| Crystal | Space group | System | expt. | Theory | Remark | Result |
|---|---|---|---|---|---|---|
| AuBa₂Cu₅Pt₄ | #65 | - | - | PBEsol | - | density of states within about 0.4 eV of the Fermi level 0.429 states/eV per atom; shear modulus (Hill average) 45.64 GPa; Young's modulus (Hill average) 121.5 GPa; highest zone-centre vibration of the computed cell 244.4 cm⁻¹; energy of mixing from BaPt2Au3 and BaPt2Cu3 in the P6/mmm structure -9.553 meV/atom; Poisson's ratio (Hill average) 0.331 |
| Pt7Ag | Fm-3m | neutral Pt vacancy (next to 2 Ag and 10 Pt), 32-atom cell | - | WC | - | density of states within about 0.4 eV of the Fermi level 1.225 states/eV per atom |
| Ni3AuO | Pm-3m | - | - | r²SCAN | - | density of states within about 0.4 eV of the Fermi level 1.255 states/eV per atom |
| awaruite (FeNi₃) | - | Be_Fe, on 1 of 8 sublattice sites | - | r²SCAN | - | density of states within about 0.4 eV of the Fermi level 0.578 states/eV per atom; spin polarisation near the Fermi level -53.94 %; net spin moment of the cell 37.59 μB; largest spin moment on one atom 3.139 μB |
| Cu₃Pt | #194 | Ga_Pt, 16.7% Ga substitution | - | HSE06 | - | density of states within about 0.4 eV of the Fermi level 0.210 states/eV per atom |
| Heusler Co2MnGa | Fm-3m | Ni substituting for Ga, 25% Ni | - | PBEsol+SOC | - | density of states within about 0.4 eV of the Fermi level 0.912 states/eV per atom; net spin moment of the cell 18.74 μB; largest spin moment on one atom 2.682 μB; largest orbital moment on one atom, in size 0.069 μB |
| copper monoxide | #131 | Bi_Cu, on 1 of 16 sublattice sites | - | HSEsol | - | density of states within about 0.4 eV of the Fermi level 0.353 states/eV per atom |
| FePt₃ | #139 | - | FePt3 (Pm-3m): ordered moment = 3.3 μB (for Fe, neutron diffraction) | BEEF-vdW | - | density of states within about 0.4 eV of the Fermi level 1.038 states/eV per atom; spin polarisation near the Fermi level -19.07 %; largest spin moment on one atom 3.147 μB |
| α-tin(II) oxide | - | Tl_Sn, 25% Tl substitution | - | LDA | - | density of states within about 0.4 eV of the Fermi level 0.166 states/eV per atom |
| AuC₃V₄ | #194 | - | - | MS-B86bl | - | density of states within about 0.4 eV of the Fermi level 0.570 states/eV per atom |
| AsAuZr₄ | #124 | Ti_Zr, on 1 of 16 sublattice sites | - | PBEsol | - | density of states within about 0.4 eV of the Fermi level 0.808 states/eV per atom |
| NbPt6Ga | P4/mmm | neutral Pt vacancy (next to 4 Ga and 8 Pt), 32-atom cell | - | MS-B86bl | - | density of states within about 0.4 eV of the Fermi level 0.442 states/eV per atom |
| Au₄GaSr₂Zn₃ | #115 | - | - | PBEsol | - | density of states within about 0.4 eV of the Fermi level 0.430 states/eV per atom |
| AlSr | #63 | neutral Cᵢ, 32 atoms per supercell | - | OFR2 | - | density of states within about 0.4 eV of the Fermi level 0.669 states/eV per atom |
| Ba₂BiCaO₆ | #148 | Na_Ca, on 1 of 4 sublattice sites | - | OFR2 | - | density of states within about 0.4 eV of the Fermi level 0.907 states/eV per atom |
| In₈Sn₃ | #12 | - | - | PBEsol | - | density of states within about 0.4 eV of the Fermi level 0.452 states/eV per atom |
| Al₂BaMg | #12 | - | - | AM05 | - | density of states within about 0.4 eV of the Fermi level 0.704 states/eV per atom |
| ordered Hf₀.₅Ti₀.₅TaSe₄ | - | two-dimensional (2D) nanosheet | - | PBEsol | - | density of states within about 0.4 eV of the Fermi level 0.395 states/eV per atom |
| AlGe₄La₂Ni₃ | #115 | - | - | HSE06 | - | density of states within about 0.4 eV of the Fermi level 0.304 states/eV per atom |
| Hf₂InNb₂ | #139 | - | - | r2SCAN+rVV10+SOC | - | density of states within about 0.4 eV of the Fermi level 0.846 states/eV per atom |
| Ca2Pd2Si | Fdd2 | neutral Pd-on-Ca antisite, 30-atom cell | - | MS1 | - | density of states within about 0.4 eV of the Fermi level 0.334 states/eV per atom |
| As₂PY₃ | #71 | - | - | PBEsol | - | density of states within about 0.4 eV of the Fermi level 0.132 states/eV per atom |
| Ag₃F₇Fe | #65 | - | - | r²SCAN | not the ground state | density of states within about 0.4 eV of the Fermi level 0.345 states/eV per atom; spin polarisation near the Fermi level 56.57 %; largest spin moment on one atom 4.133 μB |
| Ag₄GaMg₄Zn₇ | #71 | intermediate pair configuration | - | r²SCAN | - | density of states within about 0.4 eV of the Fermi level 0.277 states/eV per atom |
| MgNi2O4 | Cmcm | Ge substituting for Ni, 1 in 12 | - | r2SCAN+rVV10 | - | density of states within about 0.4 eV of the Fermi level 0.159 states/eV per atom; spin polarisation near the Fermi level 93.58 %; net spin moment of the cell 12 μB; largest spin moment on one atom 1.324 μB |
| Rh2CuGe | Fm-3m | - | - | vdW-DF3-opt2 | - | density of states within about 0.4 eV of the Fermi level 0.449 states/eV per atom |
| MnRh2TeO8 | P2/m | neutral Rh vacancy, 24-atom cell | - | PBEsol | doubtful: the run may have ended in a false, metastable or unconverged electronic or spin state | density of states within about 0.4 eV of the Fermi level 0.374 states/eV per atom; spin polarisation near the Fermi level 8.09 %; net spin moment of the cell 1.574 μB; largest spin moment on one atom 2.224 μB |
| LaMgSn | #189 | Zr_La, on 1 of 9 sublattice sites | - | LDA | - | density of states within about 0.4 eV of the Fermi level 0.747 states/eV per atom |
| C₅Ta₂WZr₂ | #12 | B_C (next to 3 Ta and 3 Zr), on 1 of 15 sublattice sites | - | r²SCAN | - | density of states within about 0.4 eV of the Fermi level 0.258 states/eV per atom |
| SrGa6 | P4/mmm | Hg substituting for Ga (3-fold site), 1 in 24 | - | PBEsol | - | density of states within about 0.4 eV of the Fermi level 0.302 states/eV per atom |
| Pb₃Zr₅ | #193 | - | - | WC | - | density of states within about 0.4 eV of the Fermi level 0.736 states/eV per atom |
| CuIr₃ | #12 | neutral V_Ir (next to 4 Cu and 8 Ir), 36 atoms per supercell | - | HSE06 | - | density of states within about 0.4 eV of the Fermi level 0.603 states/eV per atom |